Simulation summary

According to DFT (r2SCAN), orthorhombic CsLuMgTe₃ (Cmcm, orthorhombic) has a shear modulus of 13 GPa and a Young's modulus of 33 GPa. According to the Wannier-Mott model (on r2SCAN's masses and permittivity), cubic ordered Cd₀.₇₅Zn₀.₂₅Se (P4̄3m, cubic) (remark: by the Wannier-Mott model) has a computed binding energy of the exciton that the optical gap counts of 0.02 eV. According to DFT (r2SCAN), rhombohedral Hf₂ZrFe₉ (R3̄m, rhombohedral) has a formation energy of -0.2 eV/atom. At the DFT (r2SCAN) level, a (301̄) slab of monoclinic Cu₂B₂Se₃S (C2, monoclinic) shows a surface energy of 0.4 J/m2. According to r2SCAN+rVV10, orthorhombic BaGe₂O₅ (Cmce, orthorhombic) has an elongation of the equilibrium shape of 1.143, a flatness of the equilibrium shape of 1.84, a share of the equilibrium shape on its main form of face of 46 %, a mean surface energy of the equilibrium shape of 0.88 J/m², a formation energy of a 5 nm particle of -2.222 eV per atom and a sphericity of the equilibrium shape of 0.84. According to DFT (r2SCAN), Cs2Zn3GeSb4 (Ibam) has a volume of 32 Å³/atom. At the DFT (r2SCAN) level, monoclinic SrMg₁₁Pd (C2/m, monoclinic) shows a bulk modulus of 41 GPa. According to DFT (r2SCAN), tetragonal CaBeO₂ (I4̄2d, tetragonal) has a computed least direct gap of 5.51 eV. According to G0W0@r2SCAN, LuInO3 (Ibca) has a computed band gap by G0W0 of 4.08 eV. At the HSEsol level, InAl2Sb3 (Cc) shows a magnetic moment of 0.0 μB/atom. At the r2SCAN+rVV10 level, rhombohedral Li₂MnBr₆ (R3̄, rhombohedral) shows a density of 4.15 g/cm³, an energy above competing phases of -2 meV/atom and a cohesive energy of 2.93 eV/atom. At the r2SCAN+rVV10 level, Cs2Th3Te6 (C2/m) shows a shear modulus of 13 GPa and a Young's modulus of 33 GPa. According to DFT (PBEsol), PbCu2SiS4 (P3221) has a volume of 19 Å³/atom. At the hybrid DFT (HSE06) level, trigonal TlPd₂Te₃ (P3̄m1, trigonal) shows a computed band gap of 0.0 eV. At the hybrid DFT (HSE06) level, Tm2TeS2 (Immm) (remark: 4f levels left out) shows a computed band gap of 2.5 eV. According to r2SCAN+U+rVV10, a (100) slab of cubic Cu₅FeO₈ (F4̄3m, cubic) has a surface energy of 1.1 J/m2. According to hybrid DFT (HSE06), YAg3Te3 (R-3) has a computed band gap of 1.8 eV. At the DFT (r2SCAN) level, AgCuIn2Sn2S8 (Imm2) shows an electronic permittivity by r2SCAN of 8.22. According to DFT (r2SCAN), Bi2SeS2 (R-3m) has a volume of 28 Å³/atom. According to DFT (r2SCAN), Ti3Al5 (Pmmm) has a bulk modulus of 118 GPa. At the r2SCAN+U level, monoclinic Cu₂NiMnO₄ (P2/m, monoclinic) shows a largest atomic moment of 2.78 μB, a magnetisation of 0.00 T and a lead of parallel spins over the best other order of -17 meV per magnetic atom. According to DFT (r2SCAN), Fe5B6 (Cmmm) has a formation energy of -0.2 eV/atom. At the hybrid DFT (HSE06) level, beta-Y₂Si₂O₇ shows a formation energy of -3.4 eV/atom. According to DFT (r2SCAN), monoclinic Zn₃SeS₂ (Cc, monoclinic) has an electrons' distance to the next band at their edge of 1.14 eV, a holes' least distance to the next band, among the states near their edge of 0.00 eV, a hole mass in the lightest direction of 0.51 mₑ, a hole mass in the heaviest direction of 1.01 mₑ, a distance from the holes' edge to the other spin's of 0.00 eV and a holes' distance to the next band at their edge of 0.03 eV. At the r2SCAN+rVV10 level, Lu₂MgS₄ thiospinel shows a formation energy of -2.2 eV/atom. According to DFT (PBEsol), hexagonal Nb₂MnFe₃ (P6₃/mmc, hexagonal) has a volume of 12 Å³/atom. At the B3LYP level, monoclinic CaMg₇Hg₈O₁₆ (C2/m, monoclinic) shows a formation energy of -1.6 eV/atom. According to a hybrid's calculation of manganese's light (HSE06 ΔSCF on r2SCAN+U's structure, scaled to measurement), tetragonal CaTh(AsO₄)₂ (I4̄m2, tetragonal) has an energy of Mn²⁺'s emission of 2.563 eV. According to r2SCAN+rVV10, cubic Sc₄C₃ (I4̄3d, cubic) has a volume of 13 Å³/atom. At the DFT (r2SCAN) level, a (001) slab of tetragonal ZrVN (P4/nmm, tetragonal) shows a work function of 2.5 eV. According to the study of a defect (r2SCAN, along one configuration coordinate), a substitutional K impurity at the Zn site in zincite (ZnO) has a width of the defect's emission band at half its height, at 300 K of 0.38 eV and a defect's Huang-Rhys factor of 7.4. At the DFT (r2SCAN) level, monoclinic Ce₃Rh₂Ge₇ (C2/m, monoclinic) shows a formation energy of -0.8 eV/atom.